First-principles data

Task: estimate the SCAN result for Cr3Si-type Mo$_3$Al.
Answer: near-Fermi-level density of states (DOS, window half-width ≈ 0.2 eV) 0.423 states/eV per atom

Task: estimate the HSE06@PBE result for trigonal Hf$_2$ZrS$_6$ (P$\bar{3}$m1) (strained +4.5% in shear between [11$\bar{2}$0] and [1$\bar{1}$00]).
Answer: computed band gap 1.6 eV

Q: What does PBE give for monoclinic Ga$_3$AlN$_4$ (Pm) (-3% biaxial strain parallel to (001))?
A: The m$_h$* (harmonic average over directions) is 0.566 m_0, the total energy per atom referenced to zero strain is 25.17 meV per atom and the average of the two in-plane principal stresses (tension taken as positive) is -11.95 GPa.

Q: What does r2SCAN give for Pt7PdGeSi7 (Pm)?
A: The atomic volume is 15 A^3/atom.

Q: What does PET-OMat-S (machine-learned potential) give for GaAlAsSb (R3m) (+0.8% biaxial strain in the (0001) plane)?
A: The atomic volume is 27 A^3/atom.

Task: estimate the r2SCAN+rVV10 result for monoclinic InGa$_2$Al$_3$Sb$_6$ (Cm).
Answer: computed band gap 0.8 eV

Q: What does PBE give for CaPbTe2 (P4/mmm)?
A: The G$_{Hill}$ is 22.30 GPa, the VRH Young's modulus is 56.03 GPa, the elastic stiffness coefficient c$_{11}$ is 67.67 GPa, the elastic stiffness coefficient c$_{12}$ is 35.96 GPa and the elastic stiffness coefficient c$_{13}$ is 10.63 GPa.

Q: What does PBE give for tetragonal HfZrO$_4$ (I4$_1$/a) (remark: doubtful: it includes the strain energy of another functional's geometry)?
A: The formation energy per atom is -3.5 eV per atom.

Q: What does PBE give for tetragonal RbKCl$_2$ (P4/mmm) (-2.4% strain along [001], no Poisson relaxation)?
A: The nearest-neighbor distance averaged over all atoms is 3.357 Å, the smallest first-neighbour distance of potassium is 3.333 Å and the distance from K to its farthest first-shell neighbor is 3.340 Å.

Task: estimate the PBEsol result for a nanosheet of W$_2$MoTe$_2$SSe$_3$ (-0.75% in-plane biaxial strain) (remark: doubtful).
Answer: E$_{vac}$ − E$_{VBM}$ 5.0 eV

Task: estimate the PBEsol result for trigonal GaAlN$_2$ (P3m1).
Answer: total (electronic + ionic) dielectric constant 9

Q: What does PBE give for Zn3As2O8 (C2/c)?
A: The atomic volume is 15 A^3/atom.
In experiments on Zn3As2O8 (P21/c), the volume is 11.87 Å³/atom (diffraction).

Q: What does PBEsol give for rhombohedral TiOF (R$\bar{3}$m)?
A: The a-axis length is 3.447 Å, the lattice parameter c is 17.32 Å, the ρ$_{calc}$ is 4.632 g/cm^3, the nearest-neighbor distance averaged over all atoms is 2.089 Å, the smallest first-neighbour distance of oxygen is 2.021 Å and the distance from O to its farthest first-shell neighbor is 2.041 Å.
When TiOF (rutile, P42/mnm) is measured, the density is 4.22 g/cm³ (X-ray density, X-ray cell).

Task: estimate the PBEsol result for AuSn2 (Fm-3m).
Answer: atomic volume 25 A^3/atom
In experiments on AuSn2 (Pbca), the volume is 23.72 Å³/atom (diffraction).

Q: What does PBEsol give for rhombohedral LiFe$_6$Ga$_4$ (R$\bar{3}$m) (-3% biaxial strain parallel to (0001))?
A: The near-Fermi-level density of states (DOS, window half-width ≈ 0.4 eV) is 0.565 states/eV per atom, the spin polarization P close to the Fermi level is -22.72 %, the maximum atom-resolved spin moment is 1.906 μB and the average of the two in-plane principal stresses (tension taken as positive) is -13.77 GPa.

Q: What does PBE give for a sheet of NbWReS6 (-0.5% uniaxial strain in its plane, at right angles to a shortest lattice vector)?
A: The in-plane transverse strain is 0.128 %.

Task: estimate the PBE result for tetragonal Mn$_3$PtNi$_8$ (P4/mmm) (+3.6% biaxial strain parallel to (001)).
Answer: strain perpendicular to the (001) plane -4.217 %

Task: estimate the PET-OMat-S (machine-learned potential) result for monoclinic Sr$_3$Ru$_2$S$_7$ (C2/m).
Answer: formation energy per atom -1.0 eV per atom

Q: What does SevenNet-l3i5 (machine-learned potential) give for hexagonal TiMoCo$_4$ (P$\bar{6}$m2)?
A: The elastic stiffness coefficient c$_{44}$ is 43.12 GPa.

Task: estimate the PBE+U result for Li3FeO3 (Pnma).
Answer: maximum atom-resolved spin moment 4.130 μB

Task: estimate the PBE+D3(BJ) result for Cd2I3Cl (R-3m) (+1.6% biaxial strain in the (0001) plane).
Answer: total (electronic + ionic) dielectric constant 10

Task: estimate the rigid-ion Morse (force field) result for tetragonal BaSr$_2$Sn$_3$O$_9$ (P4/mmm) (+0.8% biaxial strain parallel to (001)).
Answer: atomic volume 14 A^3/atom

Q: What does r2SCAN+D3(BJ) give for In3GaSe3S (P3m1) (+1% biaxial strain in the (0001) plane)?
A: The atomic volume is 28 A^3/atom.

Task: estimate the PBEsol result for AgAlSSe (Cc).
Answer: formation energy per atom -0.7 eV per atom